wurtzite CuCl (-1% axial strain in the [1-100] direction) was studied in GFN1-xTB (tight binding) (remark: without LO-TO splitting), where its highest optical phonon frequency at Γ equals 256 1/cm. Experimentally, unstrained CuCl (F-43m) has a highest zone-centre phonon of 173 cm⁻¹ (single crystal, 80 K, Raman).